Calculated properties

Crystal, Symmetry, System, Functional, Computed band gap [eV], measured
C10F4N4S4, P21/c, on the lattice of C10H4N4S4, SCAN+rVV10, 1.54, -
trigonal MgSb2O6, P-31m, -, DFT-HSE06, 4.24, "MgSb2O6 (P42/mnm): band gap = 4.05 eV (powder, UV-vis diffuse reflectance)"